Calculated properties

copper molybdenum oxide Cu₂MoO₄ (space group I4₁/amd) / HSEsol / computed smallest valence-to-conduction band separation at the same k-point: 2.80 eV / crystal density: 4.60 g/cm³ / energy relative to the most stable decomposition products: 53 meV per atom
Na4TeO5 (space group P-1) / HSE06 / computed smallest valence-to-conduction band separation at the same k-point: 4.16 eV / bandgap calculated with spin–orbit coupling (SOC): 4.03 eV
LiTl3O2 (space group C2/m) / HSE06 / computed smallest valence-to-conduction band separation at the same k-point: 1.38 eV
strontium magnesium tungstate (space group C2/m) / HSE06 / computed smallest valence-to-conduction band separation at the same k-point: 4.49 eV; vs expt.: Sr2MgWO6 (I4/m): optical gap = 3.6 eV (at room temperature, from the onset of optical absorption)
rubidium indium sulfide RbIn₃S₅ (space group P2/m) / HSE06 / computed smallest valence-to-conduction band separation at the same k-point: 2.11 eV
lanthanum yttrium oxide La₃YO₆ (space group Ia3̄) / HSE06 / computed smallest valence-to-conduction band separation at the same k-point: 4.80 eV / crystal density: 5.75 g/cm³ / energy relative to the most stable decomposition products: 21 meV per atom
CdSb₂Se₄ (space group C2/m) / HSE06 / computed smallest valence-to-conduction band separation at the same k-point: 1.64 eV / bandgap calculated with spin–orbit coupling (SOC): 1.37 eV
6H-rubidium magnesium trifluoride / HSE06 / computed smallest valence-to-conduction band separation at the same k-point: 9.30 eV
BaCdAs₂O₇ (space group P1̄) / HSE06 / computed smallest valence-to-conduction band separation at the same k-point: 4.76 eV
Li₂CdGeSe₄ (space group Pmn2₁) / HSE06 / computed smallest valence-to-conduction band separation at the same k-point: 2.53 eV; vs expt.: Li2CdGeSe4 (Pna21): band gap = 2.5 eV (powder, diffuse reflectance)
calcium gallium nitride Ca₃GaN₃ (space group P6₃/m) / HSE06 / computed smallest valence-to-conduction band separation at the same k-point: 2.14 eV / bandgap calculated with spin–orbit coupling (SOC): 1.86 eV
Cd3Se2S (space group Cmc21) / HSE06 / computed smallest valence-to-conduction band separation at the same k-point: 1.78 eV / bandgap calculated with spin–orbit coupling (SOC): 1.69 eV